Bi2Se2BrCl [#6]
functional: r²SCAN+D3(BJ)
volume: 31.1 Å³/atom

Cs3As (cesium arsenide) [#225]
functional: PBEsol0
volume: 40.8 Å³/atom
observed: Cs3As (P63cm): volume 46.77 Å³/atom (293 K, diffraction)

CaAuH3 [#160]
functional: r2SCAN
volume: 12.7 Å³/atom

rock-salt SrO [Fm-3m]
functional: LDA
volume: 16.2 Å³/atom
observed: volume 17.19 Å³/atom (298 K, diffraction)

In3AlAs3Sb [Pmm2], at 1.5 GPa
functional: PBEsol
volume: 27.4 Å³/atom

half-Heusler NbIrGe [#216]
functional: HSE06
volume: 17.7 Å³/atom
observed: NbIrGe (Pnma): volume 15.52 Å³/atom (diffraction)

Cs3CuF6 [#2], at 2 GPa
functional: HSE06
volume: 19.8 Å³/atom

SnSi2Ge2O9 [#5]
functional: MACE-MPA-0 (machine-learned potential)
volume: 12.4 Å³/atom

Ta3Tl [#123]
functional: LDA
volume: 18.3 Å³/atom

SnSi2 [I-4m2]
functional: LDA
volume: 24.3 Å³/atom

PbS2 (lead(IV) sulfide) [#58]
functional: AM05
volume: 27.8 Å³/atom

AlSc2In2N5 [#44]
functional: PET-OMat-S (machine-learned potential)
volume: 11.6 Å³/atom

ZnYSn2 [I4/mmm]
functional: HSE06
volume: 23.3 Å³/atom

Na2TlPSe4 [#121]
functional: HSE12s
volume: 28.7 Å³/atom

WPd3 [I4/mmm], at 10 GPa
functional: PBEsol
volume: 14.0 Å³/atom

InAg6Al [#123]
functional: rev-vdW-DF2
volume: 17.5 Å³/atom

Cd2Hg2SSe2Te [#5]
functional: PBEsol
volume: 28.9 Å³/atom

Y4Rh3Pd [#123]
functional: r²SCAN+SOC
volume: 20.3 Å³/atom

HfSSe [#156], -2.4% biaxial strain in the (0001) plane
functional: rVV10
volume: 23.4 Å³/atom

YNbO4 (yttrium niobate) [#13]
functional: SevenNet-l3i5+D3(BJ) (machine-learned potential)
volume: 12.4 Å³/atom
observed: YNbO4 (C2/c): volume 12.22 Å³/atom (diffraction)

ilmenite CoMnO3
functional: SevenNet-l3i5 (machine-learned potential)
volume: 10.1 Å³/atom

PdGe (palladium monogermanide) [#198]
functional: LDA
volume: 15.1 Å³/atom
observed: PdGe (Pnma): volume 15.75 Å³/atom (diffraction)

Sc2AlN3 [#12]
functional: PET-OMAD-S (machine-learned potential)
volume: 10.3 Å³/atom

Ag5BrI4 [I4/mmm], -1% biaxial strain in the (110) plane
functional: r2SCAN
volume: 27.6 Å³/atom